Benchmark for C5H8O3 (C2/c)

Volume: calculated: r2SCAN+D3(BJ) 8.311 Å³/atom; HSE06+D3 8.514 Å³/atom; r2SCAN+rVV10 8.17 Å³/atom; rVV10 8.31 Å³/atom | measured: 8.71 Å³/atom (100 K, diffraction)